DFT results

KCu₃S₂ (C2/m); vdW-DF-cx; E_f: -0.51 eV/atom
perovskite KMgF₃; PBE0; highest Γ-point phonon frequency including LO-TO splitting: 546 cm-1
AgGaTe₂ (I4̄2d); r2SCANh; calculated smallest direct gap: 1.29 eV [expt.: band gap = 1.32 eV]
alpha-Ti₂O₃; BLYP; length of lattice vector a: 5.156 Å; unit-cell parameter c: 14.098 Å [expt.: a = 5.139, c = 13.659 Å (D5_1)]
BiO(IO3) (Pca21); revPBE+D3; atomic volume: 15.0 Å³ per atom [expt.: volume = 14.96 Å³/atom (296 K, diffraction)]
Bi12SiO20 (I23); r2SCAN meta-GGA; calculated electronic band gap: 2.90 eV [expt.: band gap = 3.25 eV (sillenite, single crystal)]
Cs₂AgF₄ (Cmce); revPBE; E_f: -2.01 eV/atom
Tl₃AsSe₃ (R3m); optB86b-vdW; elastic stiffness c33: 33.2 GPa; elastic stiffness c44: 7.9 GPa; elastic stiffness c66: 7.4 GPa [expt.: C33 = 37.2 GPa (acoustic velocity), C44 = 8.15 GPa (acoustic velocity)]
2H-SnS₂; DFT (PBE); atomic volume: 27.6 Å³ per atom
Eu3In2P4 (Pnnm); optB88-vdW; calculated electronic band gap: 0.00 eV [expt.: band gap = 0.5 eV (approximate, from ln rho = Eg/2kT fit over 130-300 K, resistivity vs temperature)]
CeRu₄P₁₂ (Im3̄); OFR2; site-resolved spin magnetic moment of Ce: 0.00 Bohr magnetons
Ce2O3 (P-3m1); BLYP; atomic volume: 16.3 Å³ per atom [expt.: Ce2O3 (P321): volume = 15.80 Å³/atom (diffraction)]